Simulation summary

At the GGA-PBE level, Ti$_2$RuCu (P4/mmm) shows a volume per atom of 14.6 Å^3/atom. According to GGA-PBEsol, rhombohedral Al$_4$C$_3$ (under biaxial strain of -2.4% in the (0001) plane, other dimensions fixed) has a mean distance to the closest neighbouring atom of 1.942 Å, a shortest Al–neighbor distance in the first coordination shell of 1.910 Å and a distance from Al to its farthest first-shell neighbor of 2.176 Å. According to GGA-PBE, TiNbCN (R3m) (remark: doubtful: it includes the strain energy of another functional's geometry) has a formation enthalpy of -1.09 eV per atom. At the AM05 level, Ir (+1.2% [001] uniaxial strain) shows a D(E) averaged from about 0.2 eV below to about 0.2 eV above E$_F$ of 0.901 states/eV per atom, a ⟨v$_F$⟩ of 7.996 10⁵ m/s, a ħω_p (directional average) of 10.65 eV, a basal-plane Drude plasma energy ħω_p of 10.63 eV, a c-axis Drude plasma frequency of 10.70 eV and a ⟨ρλ⟩ (orientational average) of 3.694 10⁻¹⁶ Ω m². Experimentally, Ir (Fm-3m) has a product of resistivity and mean free path of 3.8 10⁻¹⁶ Ω m² (film, 295 K, by Fuchs' model, Fuchs-Sondheimer fit of resistivity against thickness). At the r²SCAN level, AgCu$_2$Sn (P$\bar{6}$m2) shows a min. optical phonon freq. at Γ (imag. as negative) of 80.59 cm^-1. According to SevenNet-0 (machine-learned potential), NbCo2Al (P4/mmm) has a bulk elastic modulus of 223 GPa. According to EAM (force field), Nb has a volume per atom of 18.1 Å^3/atom. Experiment gives it a volume of 18.56 Å³/atom (diffraction). According to r²SCAN, D022 TiAl$_3$ has a bulk resistivity at room temperature of 9.5 μΩ·cm. Experiment gives TiAl3 (I4/mmm) a resistivity of 20 μΩ cm (film, approximate value). According to HSE, NaCl (same cell size and shape as NaBr) has a theoretical VBM–CBM gap of 5.84 eV. Experimentally, unstrained NaCl (Fm-3m) has a band gap of 8.6 eV (298 K). At the r²SCAN level, cubic SrF$_2$ (under biaxial strain of +1.5% in the (110) plane, other dimensions fixed) shows an average electron effective mass of 0.52 m0. According to PET-MAD-S 1.6 (machine-learned potential), B2 MgAg (Pm$\bar{3}$m) (remark: without LO-TO splitting) has a top zone-centre optical mode of 206 cm^-1. At the GGA-PBEsol level, SiC (P3m1) (+1.5% (0001) biaxial strain) shows a v$_t$ (polycrystal) of 7.343 km s⁻¹ and a Debye temperature Θ$_D$ from the average sound velocity of 1080 K. Experimentally, unstrained SiC (phase not stated) has a transverse speed of sound of 7.27 km/s (approximate) and a Debye temperature of 1200 K (298 K). According to SevenNet-l3i5 (machine-learned potential), TiSiO$_4$ (Cmmm) has a G$_{Hill}$ of 134.2 GPa, a Young's modulus (Voigt–Reuss–Hill average) of 335.2 GPa, a Poisson's ratio (Voigt–Reuss–Hill average) of 0.249, a longitudinal wave velocity of the polycrystalline aggregate of 9.834 km s⁻¹, a v$_t$ (polycrystal) of 5.687 km s⁻¹ and a Debye temperature Θ$_D$ from the average sound velocity of 892.6 K. At the GGA-PBEsol level, LuHgSn (F$\bar{4}$3m) shows a D(E) averaged from about 0.2 eV below to about 0.2 eV above E$_F$ of 0.604 states/eV per atom, a ⟨v$_F$⟩ of 6.086 10⁵ m/s, a G$_{Hill}$ of 2.14 GPa, a Young's modulus (Voigt–Reuss–Hill average) of 6.35 GPa, an elastic stiffness coefficient c$_{11}$ of 68.91 GPa and an elastic stiffness coefficient c$_{12}$ of 61.74 GPa. At the mBJ level, InAl$_2$P$_2$As (I$\bar{4}$m2) (same cell size and shape as InAl$_2$P$_2$Sb) shows a theoretical E$_g$ (direct) of 2.095 eV. At the r²SCAN level, B2 YRh shows a volume per atom of 19.9 Å^3/atom. As measured, it has a volume of 19.77 Å³/atom (diffraction). According to GGA-PBEsol, rock-salt ScP (Fm-3m) (at 8 GPa) has an electron-phonon coupling constant λ of 0.113 and an electronic mean free path ℓ at 300 K of 34.54 nm. According to PET-OMat-S (machine-learned potential), HfZrTiN$_3$ (I4mm) has a volume per atom of 11.3 Å^3/atom. According to GGA-PBEsol, CaAl2Si2-type BaMg2As2 (P-3m1) has a theoretical E$_g$ (direct) of 1.480 eV. According to rev-vdW-DF2, CdCl2-type CdBr$_2$ (-1.2% (0001) biaxial strain) has a lattice strain perpendicular to the (0001) planes of 1.011 %. According to r²SCAN, CsCl-type RuAl has a bulk resistivity at room temperature of 6.9 μΩ·cm. Measurements on it find a resistivity of 14.3 μΩ cm (polycrystal, 300 K, van der Pauw). According to GGA-PBEsol, GaAl$_2$P$_3$ (I$\bar{4}$m2) (+0.8% [001] uniaxial strain) has a lattice constant a of 3.854 Å, a unit cell dimension c of 16.49 Å, a density of 2.938 g/cm³, a mean distance to the closest neighbouring atom of 2.366 Å, a shortest Al–neighbor distance in the first coordination shell of 2.367 Å and a distance from Al to its farthest first-shell neighbor of 2.370 Å. According to LDA, Rb$_6$TeSe$_2$ (Immm) has a v$_t$ (polycrystal) of 1.373 km s⁻¹ and a Debye temperature Θ$_D$ from the average sound velocity of 132.1 K. According to GGA-PBE, HfRh3 (Pm-3m) has a D(E) averaged from about 0.2 eV below to about 0.2 eV above E$_F$ of 0.853 states/eV per atom and a ⟨v$_F$⟩ of 4.412 10⁵ m/s. At the GGA-PBEsol level, VNb$_2$CN$_2$ (P$\bar{6}$m2) shows a formation enthalpy of -0.92 eV per atom. At the LDA level, PtRuAgAl (F$\bar{4}$3m) shows a D(E) averaged from about 0.2 eV below to about 0.2 eV above E$_F$ of 0.934 states/eV per atom and a ⟨v$_F$⟩ of 3.320 10⁵ m/s. At the PBEsol+D3 level, ordered Ga$_{0.5}$In$_{0.5}$P (P3m1) shows an average electron effective mass of 0.09 m0. Experiment gives Ga0.5In0.5P (alloy, F-43m) an electron mass of 0.092 m_e (film, optically detected cyclotron resonance). According to LDA, 4H-Ag (P6$_3$/mmc) (at p = 5 GPa) has a volume per atom of 15.8 Å^3/atom. Experimentally, Ag (P63/mmc) at ambient pressure has a volume of 18.04 Å³/atom (diffraction). At the r²SCAN level, TiGe (P63/mmc) shows a density of 4.680 g/cm³, a mean distance to the closest neighbouring atom of 2.519 Å, a lattice constant a of 4.427 Å, a unit cell dimension c of 5.038 Å and a mean distance between the titanium site and the 4 closest atoms of 2.538 Å. Experimentally, TiGe (orthorhombic, Pmm2) has a density of 5.86 g/cm³. According to EAM (force field), TiWMoNi (F$\bar{4}$3m) has a longitudinal wave velocity of the polycrystalline aggregate of 5.255 km s⁻¹, a v$_t$ (polycrystal) of 2.672 km s⁻¹ and a Debye temperature Θ$_D$ from the average sound velocity of 359.2 K. According to LDA, Ni$_3$Si (Pm$\bar{3}$m) (-0.8% [110] uniaxial strain) has a ⟨v$_F$⟩ of 1.692 10⁵ m/s. At the GGA-PBEsol level, BaSrMo$_2$O$_8$ (I$\bar{4}$) shows a total (electronic + ionic) dielectric constant of 10.1. When BaSrMo2O8 (alloy, I41/a) is measured, the static permittivity is 10.58 (95% dense, 295 K, dielectric measurement at 5 MHz).